r2SCAN predicts that calcium oxide (CaO2) in C2/c, No. 15 (+3% uniaxial strain along [010], other dimensions held) has a calculated smallest direct gap of 3.713 eV. HSE06 gives C1 Si2 Sn1 in Fmm2, No. 42 a calculated smallest direct gap of 0.486 eV and a hole mass (harmonic mean over directions) of 0.275 m_e. B1WC predicts that AgAlSnS4 in I-4 has a calculated smallest direct gap of 2.796 eV. r2SCAN0+SOC predicts that zinc scandium zirconium nitride (ZnSc2ZrN4) in I-4, No. 82 has a calculated smallest direct gap of 4.925 eV. LDA predicts that Ag2 Ga2 S1 Se1 Te2 in P1, No. 1 has a calculated smallest direct gap of 0.250 eV. HSE06 predicts that MgHg3ZnTe5 in R3m (at 1.5 GPa) has a calculated smallest direct gap of 0.668 eV. PBEsol gives ZnGa4P4S in R3m a calculated smallest direct gap of 1.482 eV. PBEsol predicts that AlN in R3m (-0.8% uniaxial strain along [0001]) has a calculated smallest direct gap of 4.076 eV. Experiment gives AlN (F-43m) a smallest direct gap of 5.93 eV (film, spectroscopic ellipsometry).